First-principles data

| formula | symmetry | system | experiment | theory | remark | result |
|---|---|---|---|---|---|---|
| Cu4GeSiO8 | I-4 | - | - | HSE | - | largest spin moment on one atom 0.798 μB |
| tetragonal Na5CoSO2 | P4/mmm | under biaxial strain of -1.5% in the (001) plane, other dimensions fixed | - | GGA-PBE | - | largest spin moment on one atom 1.756 μB; energy relative to the unstrained cell 2.385 meV/atom; mean in-plane stress, positive in tension -1.264 GPa |
| rhombohedral Y4Ni9Ge5 | R-3m | - | - | GGA-PBE | - | largest spin moment on one atom 0.000 μB |
| rhombohedral Rb2Ni3GeF12 | R-3m | - | - | PBE+U | - | largest spin moment on one atom 1.840 μB |
| orthorhombic FeSbO4 | F222 | - | - | LDA+U | - | largest spin moment on one atom 4.005 μB |
| cubic Eu3Ga3Sn4 | I-43d | - | - | PBE+U | - | largest spin moment on one atom 6.740 μB |
| Li2MnSiO4 | Fmm2 | -1% biaxial strain in the (100) plane | - | GGA-PBEsol | - | largest spin moment on one atom 4.334 μB; energy relative to the unstrained cell 1.330 meV/atom; mean in-plane stress, positive in tension -1.712 GPa |
| hexagonal ordered MnSe0.5Te0.5 | P-6m2 | +1% equibiaxial strain in (11-20) | - | DFT-LDA | - | largest spin moment on one atom 4.179 μB; energy relative to the unstrained cell 1.363 meV/atom; mean in-plane stress, positive in tension 1.177 GPa |
| rhodochrosite (MnCO3) | - | +1% [11-20] uniaxial strain | unstrained MnCO3 (calcite, R-3c): ordered moment 5 μB (for Mn) | GGA-PBEsol | - | largest spin moment on one atom 4.123 μB; energy relative to the unstrained cell 0.387 meV/atom; uniaxial stress, positive in tension 1.353 GPa |
| tetragonal Cr2SbO5 | I41/amd | - | - | r²SCAN | - | largest spin moment on one atom 3.130 μB |
| BaGdMn2O5 | P4/mmm | - | - | PBE+U | - | largest spin moment on one atom 6.820 μB |
| tetragonal KCoF3 | P4/mmm | -3% [100] uniaxial strain | unstrained KCoF3 (P4/mmm): ordered moment 3.33 μB (powder, for Co, neutron diffraction) | HSEsol | - | largest spin moment on one atom 2.766 μB |
| orthorhombic Mg2Ag3VO6 | Fddd | - | - | r²SCAN | - | largest spin moment on one atom 0.000 μB |
| tetragonal Ba2MnTeO6 | I4/mmm | - | Ba2MnTeO6 (Fm-3m): ordered moment 4.34 μB (for Mn, 2.1 K, neutron powder diffraction) | r²SCAN | - | largest spin moment on one atom 4.470 μB |
| BaNi2P2O8 | R-3 | +1% biaxial strain in the (10-10) plane | unstrained BaNi2P2O8 (R-3): ordered moment 2 μB (for Ni, 4.2 K, neutron diffraction) | vdW-DF-cx | - | largest spin moment on one atom 1.547 μB |
| rhombohedral MnFeO3 | R3c | - | - | HSE | not the ground state | largest spin moment on one atom 4.183 μB |